First-principles data

[PBEsol] NdCuSi (space group P4/nmm): E_f = -0.55 eV/atom
[HSE06] RhSeBr (space group P3m1): theoretical min. direct gap = 2.150 eV
[r2SCAN] Mn2V6Zr (space group C2/m): ⟨d_NN⟩ (Zr site, 14-fold coordination) = 2.834 angstrom
[LDA] Ti2MoGe6 (space group C222), +1% biaxial strain in the (001) plane: near-Fermi-level density of states (DOS, window half-width ≈ 0.2 eV) = 0.318 states/eV per atom, elastic strain energy = 3.033 meV/atom, average in-plane stress (tensile positive) = 3.161 GPa
[PET-OMat-S (machine-learned potential)] Mn5WSc4 (space group P4/mmm): Hill-averaged shear modulus G_H = 50.23 GPa, E_Hill = 123.3 GPa, stiffness matrix element C11 = 209.5 GPa, stiffness matrix element C12 = 72.10 GPa, stiffness matrix element C13 = 51.85 GPa, stiffness matrix element C33 = 59.44 GPa
[PBEsol+DMFT] MoMnSe3Te (space group Pm): largest screened d-shell local moment in the paramagnetic phase = 1.999 Bohr magnetons, largest equal-time local magnetic moment of any d shell = 2.734 Bohr magnetons
[PBEsol] Ir4Ca4Si3Ge (space group R3): near-Fermi-level density of states (DOS, window half-width ≈ 0.4 eV) = 0.567 states/eV per atom
[r2SCAN] Ni3Sn-type InNi3, [0001] axis strained uniaxially by -2.4%: near-Fermi-level density of states (DOS, window half-width ≈ 0.2 eV) = 0.791 states/eV per atom, spin polarization ratio near the Fermi energy = -57.87 %, largest local magnetic moment (spin contribution) = 0.307 Bohr magnetons, elastic strain energy = 5.692 meV/atom, stress along the uniaxial loading direction (positive for tension) = -6.133 GPa
[MACE-MPA-0 (machine-learned potential)] Cu8CoTi7 (space group Pmm2), [001] axis strained uniaxially by +3%: mean atomic volume = 14.2 Å3/atom
[PET-OMat-S (machine-learned potential)] Ga4NiMn (space group P4/mmm): stiffness matrix element C44 = 27.58 GPa, Poisson's ratio (Voigt–Reuss–Hill average) = 0.324, polycrystalline P-wave velocity = 4.561 km s⁻¹, transverse wave speed c_T in a polycrystalline solid = 2.328 km s⁻¹, Debye temperature from elastic constants = 315.7 K
[PET-OMat-S (machine-learned potential)] TiMnF6 (space group Fm-3m), -0.5% (111) biaxial strain: mean atomic volume = 16.2 Å3/atom
[PET-MAD-S 1.6 (machine-learned potential)] spinel TiS2, +2.25% [001]/[110] shear strain: elastic strain energy = 1.280 meV/atom, tangential stress = 0.920 GPa
[r2SCAN50] Ag3AsS4 (space group Pmn2_1), +6.75% [100]/[010] shear strain: theoretical min. direct gap = 4.362 eV
[SevenNet-0 (machine-learned potential)] PdTa (space group Pm-3m): E_f = -0.19 eV/atom
[PET-OMAD-S (machine-learned potential)] BaCd2P2 (space group P-3m1), -3% biaxial strain in the (11-20) plane: minimum optical phonon frequency ω_min at the Γ point (imaginary modes negative) = 71.86 cm^-1
[AK13] BaSrCa4P2Bi2 (space group I4mm) (remark: doubtful): hole effective mass (harmonic mean over directions) = 1.420 mₑ
[PET-OMat-S+D3(BJ) (machine-learned potential)] C4H9N (space group P21/c): mean atomic volume = 7.6 Å3/atom; vs experimental value: volume 8.10 Å³/atom (170 K, diffraction)
[MACE-MPA-0 (machine-learned potential)] TlMoO4 (space group Cmmm): Hill-averaged shear modulus G_H = 49.22 GPa, E_Hill = 134.0 GPa, Poisson's ratio (Voigt–Reuss–Hill average) = 0.361, polycrystalline P-wave velocity = 5.501 km s⁻¹, transverse wave speed c_T in a polycrystalline solid = 2.565 km s⁻¹, Debye temperature from elastic constants = 361.3 K
[PBEsol] SnHgLi2S2Te2 (space group C2): theoretical min. direct gap = 1.037 eV
[EAM (force field)] Pt2CoFe3 (space group P2/m): mean atomic volume = 12.2 Å3/atom
[PET-MAD-S 1.6 (machine-learned potential)] Sn2Au2YCa (space group P-3m1): mean atomic volume = 24.3 Å3/atom
[r2SCAN] VO2 (space group C2/m): polycrystalline P-wave velocity = 7.471 km s⁻¹, transverse wave speed c_T in a polycrystalline solid = 3.957 km s⁻¹, Debye temperature from elastic constants = 606.3 K; vs experimental value: VO2 (phase not stated): Debye temperature 700 K (powder, calorimetric, insulating phase, evaluated at 150 K)
[r2SCAN] Gd2Si2O7 (space group C2/m): mean atomic volume = 13.5 Å3/atom; vs experimental value: Gd2Si2O7 (P-1): volume 12.29 Å³/atom (diffraction)
[r2SCAN+D3(BJ)] AgC4N3 (space group Ima2), +0.8% (010) biaxial strain (remark: doubtful): hole effective mass (harmonic mean over directions) = 2.415 mₑ
[mBEEF] ordered Sn1.5Si1.5N4 (space group C2) (remark: doubtful: it includes the strain energy of another functional's geometry): E_f = -0.37 eV/atom
[PBEsol] Al6Ag2CoRu (space group P3m1), -2.4% (10-10) biaxial strain: near-Fermi-level density of states (DOS, window half-width ≈ 0.2 eV) = 0.351 states/eV per atom, elastic strain energy = 14.40 meV/atom, average in-plane stress (tensile positive) = -6.232 GPa
[LDA] HgAg2Br2I2 (space group P1): mean atomic volume = 31.2 Å3/atom
[LDA] Ga2NiBa (space group Cmcm): near-Fermi-level density of states (DOS, window half-width ≈ 0.2 eV) = 0.598 states/eV per atom
[PBEsol+DMFT] AlRuNi2C (space group P4/mmm): largest screened d-shell local moment in the paramagnetic phase = 0.110 Bohr magnetons, largest equal-time local magnetic moment of any d shell = 1.487 Bohr magnetons, quasiparticle mass renormalization = 1.212
[r2SCAN] Sc2N (space group P6_3mc): theoretical energy gap = 0.00 eV
[PBEsol] AlW2Nb (space group I4_1/amd): compression modulus = 219 GPa
[HSE06+D3] SeO2 (space group Pmc2_1), -1.5% (100) biaxial strain (remark: doubtful: two programs disagree under rev-vdW-DF2): shortest O–neighbor distance in the first coordination shell = 1.618 angstrom